Simulation summary

r²SCAN run on perovskite KTaO3, P4mm starting geometry finished: shear modulus (Hill average) = 134.9 GPa, Young's modulus (Hill average) = 333.5 GPa, elastic constant C11 = 462.7 GPa, elastic constant C12 = 83.94 GPa, elastic constant C44 = 107.3 GPa [lab value: shear modulus 124 GPa, Young's modulus 316 GPa, C11 393.6 GPa, C12 103 GPa (cubic, single crystal, 298 K), C44 99 GPa (cubic perovskite, single crystal, Brillouin scattering)]